Computed values

| Formula | Symmetry | System | experimental value | Theory | Remark | Result |
|---|---|---|---|---|---|---|
| FeOHF | R3m, No. 160 | temperature: 300 | - | r2SCAN+rVV10 | without scattering by spins | lattice thermal conductivity along the most conductive direction at 300 K (BTE, r2SCAN) 4.62 W/mK; isotropic average of the lattice thermal conductivity tensor at 300 K without isotopic disorder (phonon Boltzmann equation, r2SCAN meta-GGA) 4.41 W/mK; κL along a at 300 K (BTE, r2SCAN) 4.62 W/mK; κ_lat,b (300 K, BTE, r2SCAN) 4.62 W/mK; lattice thermal conductivity along the c axis at 300 K (BTE, r2SCAN) 3.97 W/mK |
| GaHg2AgTe4 | Pmn21, No. 31 | temperature: 300 | - | r2SCAN+rVV10 | - | lattice thermal conductivity along the most conductive direction at 300 K (BTE, r2SCAN) 0.51 W/mK; isotropic average of the lattice thermal conductivity tensor at 300 K without isotopic disorder (phonon Boltzmann equation, r2SCAN meta-GGA) 0.46 W/mK; proportion of heat-carrying phonon scattering due to four-phonon interactions in an r2SCAN BTE calculation at 300 K 38.1 %; phonon MFP at 50% of cumulative κL at 300 K from the Boltzmann transport equation with r2SCAN 13.1 nm; κL along a at 300 K (BTE, r2SCAN) 0.51 W/mK; κ_lat,b (300 K, BTE, r2SCAN) 0.39 W/mK |
| R-Nb2O5 | - | - | - | r2SCAN meta-GGA | - | lattice thermal conductivity along the most conductive direction at 300 K (BTE, r2SCAN) 10.66 W/mK |
| Zn3Li2Ge3P4S4 | P-4, No. 81 | temperature: 300 | - | r2SCAN meta-GGA | - | lattice thermal conductivity along the most conductive direction at 300 K (BTE, r2SCAN) 18.26 W/mK; isotropic average of the lattice thermal conductivity tensor at 300 K without isotopic disorder (phonon Boltzmann equation, r2SCAN meta-GGA) 14.86 W/mK; proportion of heat-carrying phonon scattering due to four-phonon interactions in an r2SCAN BTE calculation at 300 K 9.0 %; phonon MFP at 50% of cumulative κL at 300 K from the Boltzmann transport equation with r2SCAN 169.3 nm; κL along a at 300 K (BTE, r2SCAN) 18.26 W/mK; κ_lat,b (300 K, BTE, r2SCAN) 18.26 W/mK |
| Ge3SiO8 | Pmmm, No. 47 | temperature: 300 | - | r2SCAN meta-GGA | - | lattice thermal conductivity along the most conductive direction at 300 K (BTE, r2SCAN) 52.54 W/mK; isotropic average of the lattice thermal conductivity tensor at 300 K without isotopic disorder (phonon Boltzmann equation, r2SCAN meta-GGA) 40.38 W/mK; proportion of heat-carrying phonon scattering due to four-phonon interactions in an r2SCAN BTE calculation at 300 K 2.5 %; phonon MFP at 50% of cumulative κL at 300 K from the Boltzmann transport equation with r2SCAN 59.6 nm; κL along a at 300 K (BTE, r2SCAN) 33.58 W/mK; κ_lat,b (300 K, BTE, r2SCAN) 29.44 W/mK |
| VPS3 | C2/m, No. 12 | temperature: 300 | - | r2SCAN+rVV10 | without scattering by spins | lattice thermal conductivity along the most conductive direction at 300 K (BTE, r2SCAN) 29.26 W/mK; isotropic average of the lattice thermal conductivity tensor at 300 K without isotopic disorder (phonon Boltzmann equation, r2SCAN meta-GGA) 19.80 W/mK; κL along a at 300 K (BTE, r2SCAN) 29.26 W/mK; κ_lat,b (300 K, BTE, r2SCAN) 27.22 W/mK; lattice thermal conductivity along the c axis at 300 K (BTE, r2SCAN) 4.77 W/mK |
| zinc-blende AlP | F-43m | temperature: 300 | thermal conductivity = 0.9 W/(cm K) (300 K) | r2SCAN+rVV10 | - | lattice thermal conductivity along the most conductive direction at 300 K (BTE, r2SCAN) 105.66 W/mK; isotropic average of the lattice thermal conductivity tensor at 300 K without isotopic disorder (phonon Boltzmann equation, r2SCAN meta-GGA) 105.66 W/mK; proportion of heat-carrying phonon scattering due to four-phonon interactions in an r2SCAN BTE calculation at 300 K 9.0 %; phonon MFP at 50% of cumulative κL at 300 K from the Boltzmann transport equation with r2SCAN 218.3 nm; κL along a at 300 K (BTE, r2SCAN) 105.66 W/mK; κ_lat,b (300 K, BTE, r2SCAN) 105.66 W/mK |
| SnBeP2 | P-4m2, No. 115 | temperature: 300 | - | r2SCAN meta-GGA | - | lattice thermal conductivity along the most conductive direction at 300 K (BTE, r2SCAN) 51.32 W/mK; isotropic average of the lattice thermal conductivity tensor at 300 K without isotopic disorder (phonon Boltzmann equation, r2SCAN meta-GGA) 52.52 W/mK; proportion of heat-carrying phonon scattering due to four-phonon interactions in an r2SCAN BTE calculation at 300 K 5.7 %; phonon MFP at 50% of cumulative κL at 300 K from the Boltzmann transport equation with r2SCAN 172.4 nm; κL along a at 300 K (BTE, r2SCAN) 51.32 W/mK; κ_lat,b (300 K, BTE, r2SCAN) 51.32 W/mK |
| RuFeP8 | C2, No. 5 | temperature: 300 | - | r2SCAN meta-GGA | - | lattice thermal conductivity along the most conductive direction at 300 K (BTE, r2SCAN) 42.88 W/mK; isotropic average of the lattice thermal conductivity tensor at 300 K without isotopic disorder (phonon Boltzmann equation, r2SCAN meta-GGA) 39.68 W/mK; proportion of heat-carrying phonon scattering due to four-phonon interactions in an r2SCAN BTE calculation at 300 K 2.7 %; phonon MFP at 50% of cumulative κL at 300 K from the Boltzmann transport equation with r2SCAN 114.8 nm; κL along a at 300 K (BTE, r2SCAN) 42.36 W/mK; κ_lat,b (300 K, BTE, r2SCAN) 37.03 W/mK |
| KNiF5 | P21 | - | - | r2SCAN meta-GGA | - | lattice thermal conductivity along the most conductive direction at 300 K (BTE, r2SCAN) 1.39 W/mK |
| ZnPt4S5 | I-4m2 | temperature: 300 | - | r2SCAN meta-GGA | - | lattice thermal conductivity along the most conductive direction at 300 K (BTE, r2SCAN) 45.72 W/mK; isotropic average of the lattice thermal conductivity tensor at 300 K without isotopic disorder (phonon Boltzmann equation, r2SCAN meta-GGA) 38.76 W/mK; proportion of heat-carrying phonon scattering due to four-phonon interactions in an r2SCAN BTE calculation at 300 K 9.0 %; phonon MFP at 50% of cumulative κL at 300 K from the Boltzmann transport equation with r2SCAN 140.8 nm; κL along a at 300 K (BTE, r2SCAN) 45.72 W/mK; κ_lat,b (300 K, BTE, r2SCAN) 45.72 W/mK |
| chalcopyrite CdSnAs2 | I-42d | temperature: 300 | thermal conductivity = 6 W/(m K) (polycrystal, 98% dense, 295 K, less the electrons' part, steady state and laser flash), thermal conductivity = 4 W/(m K) (chalcopyrite, 300 K) | r2SCAN meta-GGA | without scattering by electrons | lattice thermal conductivity along the most conductive direction at 300 K (BTE, r2SCAN) 8.73 W/mK; isotropic average of the lattice thermal conductivity tensor at 300 K without isotopic disorder (phonon Boltzmann equation, r2SCAN meta-GGA) 8.84 W/mK; κL along a at 300 K (BTE, r2SCAN) 8.73 W/mK; κ_lat,b (300 K, BTE, r2SCAN) 8.73 W/mK; lattice thermal conductivity along the c axis at 300 K (BTE, r2SCAN) 8.72 W/mK |
| Al5Ga3O12 | Pm, No. 6 | temperature: 300 | - | r2SCAN meta-GGA | - | lattice thermal conductivity along the most conductive direction at 300 K (BTE, r2SCAN) 32.01 W/mK; isotropic average of the lattice thermal conductivity tensor at 300 K without isotopic disorder (phonon Boltzmann equation, r2SCAN meta-GGA) 21.77 W/mK; proportion of heat-carrying phonon scattering due to four-phonon interactions in an r2SCAN BTE calculation at 300 K 2.9 %; phonon MFP at 50% of cumulative κL at 300 K from the Boltzmann transport equation with r2SCAN 70.8 nm; κL along a at 300 K (BTE, r2SCAN) 13.77 W/mK; κ_lat,b (300 K, BTE, r2SCAN) 32.01 W/mK |
| InLuCaSrTe4 | P2/m, No. 10 | temperature: 300 | - | r2SCAN meta-GGA | - | lattice thermal conductivity along the most conductive direction at 300 K (BTE, r2SCAN) 1.96 W/mK; isotropic average of the lattice thermal conductivity tensor at 300 K without isotopic disorder (phonon Boltzmann equation, r2SCAN meta-GGA) 1.81 W/mK; four-phonon contribution to the total scattering rate of heat-carrying phonons at 300 K (r2SCAN) 18 %; phonon MFP at 50% of cumulative κL at 300 K from the Boltzmann transport equation with r2SCAN 15.9 nm; κL along a at 300 K (BTE, r2SCAN) 1.81 W/mK; κ_lat,b (300 K, BTE, r2SCAN) 1.96 W/mK |
| MgPo | P63/mmc | temperature: 300 | - | r2SCAN+rVV10 | - | lattice thermal conductivity along the most conductive direction at 300 K (BTE, r2SCAN) 1.79 W/mK; isotropic average of the lattice thermal conductivity tensor at 300 K without isotopic disorder (phonon Boltzmann equation, r2SCAN meta-GGA) 1.59 W/mK; proportion of heat-carrying phonon scattering due to four-phonon interactions in an r2SCAN BTE calculation at 300 K 14.6 %; phonon MFP at 50% of cumulative κL at 300 K from the Boltzmann transport equation with r2SCAN 12.4 nm; κL along a at 300 K (BTE, r2SCAN) 1.49 W/mK; κ_lat,b (300 K, BTE, r2SCAN) 1.49 W/mK |
| Sn3AuOs8Ta9Sb6 | P31m, No. 157 | temperature: 300 | - | r2SCAN meta-GGA | - | lattice thermal conductivity along the most conductive direction at 300 K (BTE, r2SCAN) 13.69 W/mK; isotropic average of the lattice thermal conductivity tensor at 300 K without isotopic disorder (phonon Boltzmann equation, r2SCAN meta-GGA) 13.60 W/mK; proportion of heat-carrying phonon scattering due to four-phonon interactions in an r2SCAN BTE calculation at 300 K 2.4 %; phonon MFP at 50% of cumulative κL at 300 K from the Boltzmann transport equation with r2SCAN 99.2 nm; κL along a at 300 K (BTE, r2SCAN) 13.40 W/mK; κ_lat,b (300 K, BTE, r2SCAN) 13.40 W/mK |